Computed values

tungsten aluminum boride MAB phase(010); r2SCAN; work function φ 3.36 eV
Rb2RaO2 (P-3m1), (0001) surface; r2SCAN+rVV10; surface energy per unit area 0.11 J m⁻²
TlBi(PO4)2 (I-4m2); r2SCAN; mean atomic volume 12.6 Å^3/atom
NaNi3O6 (Cmcm); r2SCAN+U (remark: the magnetic order is undecided); net spin moment 0.00 μB per atom
SnICl (Pnma); HSE06; calculated E_gap 3.15 eV
CeRh3B2 (P6/mmm); r2SCAN; highest magnetic moment on any atom 0.88 μ_B; spontaneous magnetization 0.14 T; magnitude of the spin polarisation P at the Fermi energy 5 %; energetic preference for ferromagnetism over the lowest-lying alternative ordering 0.0 meV per magnetic atom; vs measured: ordered moment 0.56 μB (CeCo3B2 type, for Ce, localized Ce 4f contribution only, polarized neutron diffraction), saturation moment per atom 0.06667 μB (hexagonal, quoted from earlier experiments)
Th2CN(100) (I4_1/amd); r2SCAN; work function φ 1.90 eV
Na3AgS2 (Ibam); r2SCAN; net spin moment 0.00 μB per atom
β-zinc tetraborate; r2SCAN+rVV10; crystal density 4.07 g cm⁻³; decomposition energy (negative if stable) -4 meV/atom; E_coh per atom 6.38 eV per atom
ReAl (P4/nmm); r2SCAN; crystal density 12.58 g cm⁻³; decomposition energy (negative if stable) -27 meV/atom; E_coh per atom 5.86 eV per atom; DOS at EF 0.15 per eV per atom
uranium tetraaluminide (Imma), H_i defect; r2SCAN; H–host binding energy for a single guest atom -0.11 eV; ΔV_rel(H_i) 1.4 Å3; ΔM_tot of the cell on adding one H atom 0.07 μ_B
defect chalcopyrite cadmium gallium selenide(100); r2SCAN+rVV10; VBM depth below vacuum (semi-local functional) 6.77 eV; EA (semi-local DFT) 4.82 eV
H-Si-NH-Si(O)-Cl surface dimer at −1% strain; Quantum ESPRESSO (PBE, equivalent core); nitrogen 1s binding-energy shift ΔEB -0.31 eV
Yb2Pd2Cd(310) (P4/mbm); r2SCAN; surface energy per unit area 1.05 J m⁻²
Ca4SiN4 (P-43n), spin-restricted; r2SCAN; crystal density 3.23 g cm⁻³; E_coh per atom 4.78 eV per atom
Pr2ZnGeO6 (R-3), ion: O, by: vacancy, directions: 3; r2SCAN (on a learned potential's structures, which DFT didn't relax again where its forces were small, with any size correction from that potential's own relaxations); 3D percolation barrier for vacancy-mediated O migration 0.67 eV
GeO2 doped to 10^15 cm⁻³ with indium, grown at 1200 °C in 10^0 bar of hydrogen with the anion chemical potential a fraction 1 of the way from the anion-poor to the anion-rich limit, and subsequently annealed at 1000 °C; HSE (33% exact exchange) with charged-cell correction (remark: hydrogen from H2 or its compound with the anion, whichever gives it the lower chemical potential); acceptor binding energy 0.609 eV
silver sulfide bromide (Fmm2); PBEsol; crystal density 6.84 g cm⁻³
magnesium pyrophosphate (P2_1/c); r2SCAN; mean atomic volume 10.6 Å^3/atom; vs measured: Mg2P2O7 (C2/m): volume 10.69 Å³/atom (diffraction)
ReIrPt2 (P6_3/mmc); r2SCAN; heat of formation 0.02 eV per atom
CuAlS2 doped to 10^16 cm⁻³ with zinc, grown at 950 °C in 10^−2 bar of hydrogen with anion and copper shares of 1 and 1 respectively, and subsequently annealed at 400 °C; HSE (33% exact exchange) defect energies with mass action (remark: hydrogen from H2 or its compound with the anion, whichever gives it the lower chemical potential); compensating charge density (log10 of the value in cm⁻³) 17.29; supersaturation (μ − μ_sat) -1.07 eV
TiNbSi3Sb (Cmcm); r2SCAN; calculated E_gap 0.00 eV
Li2SrGe(111) (Pmmn); PBE; work function φ 3.03 eV
InSnF3 (P2_12_12_1), against: Si; G₀W₀@r2SCAN; calculated Eg^G₀W₀ 3.75 eV